HNaTe (P2_1/m, #11)
functional: DFT (PBEsol)
lattice parameter a: 4.408 Å
b-axis length: 4.878 Å
c lattice constant: 6.606 Å
calculated density: 3.640 g/cm3
average nearest-neighbour interatomic distance: 2.038 Å
interaxial angle β in the conventional cell: 103.1 degrees

BiInO2 (R-3m, #166)
functional: DFT (r2SCAN)
lattice parameter a: 3.352 Å
c lattice constant: 20.72 Å
calculated density: 8.789 g/cm3
average nearest-neighbour interatomic distance: 2.255 Å

Au2MoPt2 (P-3m1, #164)
functional: DFT (r2SCAN)
lattice parameter a: 2.811 Å
c lattice constant: 11.87 Å
calculated density: 18.00 g/cm3
average nearest-neighbour interatomic distance: 2.758 Å
shortest Au–neighbor distance in the first coordination shell: 2.811 Å
longest center-to-vertex distance in the Au coordination polyhedron: 3.034 Å

PbTa2O6 (P4/mmm), +2.25% uniaxial strain along [001]
functional: DFT (r2SCAN)
lattice parameter a: 3.923 Å
c lattice constant: 8.190 Å
calculated density: 8.764 g/cm3
average nearest-neighbour interatomic distance: 2.067 Å
shortest Pb–neighbor distance in the first coordination shell: 2.774 Å
longest center-to-vertex distance in the Pb coordination polyhedron: 2.778 Å

PbS2Sn (Amm2, #38)
functional: r2SCAN+rVV10
lattice parameter a: 4.146 Å
b-axis length: 4.101 Å
c lattice constant: 11.64 Å
calculated density: 6.546 g/cm3
average nearest-neighbour interatomic distance: 2.636 Å
expt.: PbS2Sn (teallite, Pnma): density = 6.36 g/cm³

LaLuO2 (R-3m, #166)
functional: DFT (r2SCAN)
lattice parameter a: 3.396 Å
c lattice constant: 18.08 Å
calculated density: 9.543 g/cm3
average nearest-neighbour interatomic distance: 2.376 Å

Ba2IrO6Zn (Fm-3m, #225), P = 3 GPa
functional: hybrid DFT (HSE06)
remark: not the ground state
lattice parameter a: 8.031 Å
calculated density: 8.056 g/cm3
average nearest-neighbour interatomic distance: 2.119 Å
shortest Ir–neighbor distance in the first coordination shell: 1.916 Å
longest center-to-vertex distance in the Ir coordination polyhedron: 1.916 Å
change in cell volume: -2.053 %

trigonal barium disilicide (P-3m1, #164), P = 2 GPa
functional: DFT (r2SCAN)
lattice parameter a: 4.018 Å
c lattice constant: 5.285 Å
calculated density: 4.349 g/cm3
average nearest-neighbour interatomic distance: 2.699 Å
shortest Ba–neighbor distance in the first coordination shell: 3.280 Å
longest center-to-vertex distance in the Ba coordination polyhedron: 3.280 Å
expt.: BaSi2 (P-3m1) at ambient pressure: a = 4.065, c = 5.347 Å (polycrystal, powder XRD); BaSi2 (high-pressure form, EuGe2 type, P-3m1): density = 4.26 g/cm³

Ag2SnS2Te (Imm2)
functional: DFT (r2SCAN)
lattice parameter a: 4.312 Å
b-axis length: 12.43 Å
c lattice constant: 6.105 Å
calculated density: 5.340 g/cm3
average nearest-neighbour interatomic distance: 2.514 Å

palladium (Pd), (111)-plane biaxial strain: +1.5%
functional: DFT (r2SCAN)
lattice parameter a: 3.928 Å
calculated density: 11.67 g/cm3
average nearest-neighbour interatomic distance: 2.749 Å
shortest Pd–neighbor distance in the first coordination shell: 2.749 Å
longest center-to-vertex distance in the Pd coordination polyhedron: 2.805 Å
(111) out-of-plane strain: -1.561 %
expt.: unstrained Pd (Fm-3m): a = 3.89 Å (synthetic), density = 12.02 g/cm³ (wrought metal)

ordered Mg0.25Hg0.25Zn0.5S (I-42m, #121)
functional: DFT (r2SCAN)
lattice parameter a: 5.544 Å
c lattice constant: 11.34 Å
calculated density: 4.611 g/cm3
average nearest-neighbour interatomic distance: 2.386 Å

ordered HfSi0.5Ge0.5O4 (I-4m2, #119)
functional: hybrid DFT (HSE06)
lattice parameter a: 6.640 Å
c lattice constant: 6.100 Å
calculated density: 7.232 g/cm3
average nearest-neighbour interatomic distance: 1.754 Å

Mg2SSe (I-42d), -1% biaxial strain in the (001) plane
functional: DFT (r2SCAN)
lattice parameter a: 5.740 Å
c lattice constant: 11.73 Å
calculated density: 2.744 g/cm3
average nearest-neighbour interatomic distance: 2.478 Å
shortest Mg–neighbor distance in the first coordination shell: 2.452 Å
longest center-to-vertex distance in the Mg coordination polyhedron: 2.557 Å

CuAu-ordered Ga0.5Al0.5N (P-4m2, #115), P = 8 GPa
functional: DFT (PBEsol)
lattice parameter a: 3.103 Å
c lattice constant: 4.365 Å
calculated density: 4.927 g/cm3
average nearest-neighbour interatomic distance: 1.884 Å
shortest Ga–neighbor distance in the first coordination shell: 1.923 Å
longest center-to-vertex distance in the Ga coordination polyhedron: 1.923 Å

ZrNi2Si2 (I4/mmm)
functional: DFT (PBEsol)
lattice parameter a: 3.732 Å
c lattice constant: 9.635 Å
calculated density: 6.552 g/cm3
average nearest-neighbour interatomic distance: 2.374 Å
shortest Si–neighbor distance in the first coordination shell: 2.247 Å
longest center-to-vertex distance in the Si coordination polyhedron: 2.316 Å
expt.: a = 3.75, c = 9.68 Å (diffraction)

InSc2Zn (Fm-3m, #225)
functional: DFT (r2SCAN)
lattice parameter a: 6.894 Å
calculated density: 5.475 g/cm3
average nearest-neighbour interatomic distance: 2.985 Å